| Compound | Symmetry | System | expt. | Method | Remark | Result |
|---|---|---|---|---|---|---|
| Cs2K2Te4Ti | C222 | - | - | DFT (LDA) | - | ⟨ε∞⟩ 3.521; long-wavelength index of refraction (isotropic average) 1.876 |
| CsI6ScSr | P312 | - | - | DFT-r2SCAN | - | calculated energy gap 2.98 eV |
| AgHf2Mo | Fm-3m | - | - | SCAN | - | formation energy -0.09 eV atom⁻¹ |
| AuPd | Pmmn | - | - | DFT-HSE06 | - | cell volume per atom 16.2 A^3/atom |
| C5Si4Ti | Cm | - | - | PET-OMat-S (machine-learned potential) | - | formation energy 0.52 eV atom⁻¹ |
| CoIrW2 | P4/mmm | - | - | r2SCAN+SOC | - | cell volume per atom 13.9 A^3/atom |
| AlMgSr2 | P4mm | - | - | DFT-r2SCAN | without LO-TO splitting | highest Γ-point phonon frequency 204 cm-1 |
| Zn3CdSSeTe2 | Cm | - | - | r2SCAN+D3(BJ) | doubtful: it includes the strain energy of another functional's geometry | formation energy -0.66 eV atom⁻¹ |
| KBrCl2 | R-3m | +4.5% shear strain between [1-100] and [0001] | - | DFT-r2SCAN | - | ε(0) 6.1 |
| BaSr2CaTe4 | P2/m | - | - | DFT-PBEsol | - | isotropic aggregate VS 2.067 km s⁻¹; elastic Debye temperature θD 206.3 K |
| RuTa3 | Immm | - | - | r2SCAN+D3(BJ)+SOC | - | formation energy -0.29 eV atom⁻¹ |
| ordered Hg0.4Zn0.6S | R3m | +2% uniaxial strain along [11-20] | - | DFT-HSE06 | - | cell volume per atom 22.4 A^3/atom |
| CuO3V | Cmcm | - | - | DFT-r2SCAN | without LO-TO splitting | highest Γ-point phonon frequency 990 cm-1 |
| Cd2SiS4 | I-42m | - | - | DFT-r2SCAN | - | theoretical density 3.650 g/cm3; average distance from each atom to its closest neighbor 2.248 Å; a 5.978 Å; c lattice constant 9.706 Å; average distance from the Cd site to its 4 nearest neighbors 2.544 Å |
| Cu2InNi | P4/mmm | - | - | DFT (LDA) | without LO-TO splitting | highest Γ-point phonon frequency 241 cm-1 |
| 1T-HfS2 | P-3m1 | +0.5% biaxial strain in the (0001) plane | - | DFT (LDA) | - | E_strained − E_unstrained 0.604 meV per atom; average in-plane normal stress (+ tensile, − compressive) 0.899 GPa |
| IrSSi | P2_1/c | - | - | DFT-r2SCAN | - | theoretical density 8.761 g/cm3; average distance from each atom to its closest neighbor 2.285 Å; a 5.861 Å; b-axis lattice constant 5.897 Å; c lattice constant 5.954 Å; conventional unit-cell parameter β 111.6 degrees |
| ClSSrTl | R3m | - | - | DFT-r2SCAN | without LO-TO splitting | highest Γ-point phonon frequency 227 cm-1 |
| CsLiO | P4/nmm | - | - | PET-OMat-S (machine-learned potential) | - | lowest zone-centre optic mode frequency (negative when imaginary) 31.45 cm-1 |
| CdPbS4Sr2 | P2/m | - | - | DFT-HSE06 | - | calculated direct gap Eg,dir 2.957 eV |
| Cs3TlF4 | R3m | -1% biaxial strain in the (0001) plane | - | DFT-HSE06 | - | calculated direct gap Eg,dir 5.782 eV; E_strained − E_unstrained 0.531 meV per atom; average in-plane normal stress (+ tensile, − compressive) -0.310 GPa |
| Rh7Ti | Fm-3m | - | - | GFN1-xTB (tight binding) | without LO-TO splitting | highest Γ-point phonon frequency 226 cm-1 |
| ordered In0.4Al0.6P0.8Sb0.2 | R3m | - | - | DFT-HSE06 | - | cell volume per atom 24.2 A^3/atom |
| O2Si | C222_1 | +1.5% uniaxial strain along [001] | unstrained O2Si (C2221): volume = 15.08 Å³/atom (diffraction) | non-SCC DFTB (tight binding) | - | cell volume per atom 14.1 A^3/atom |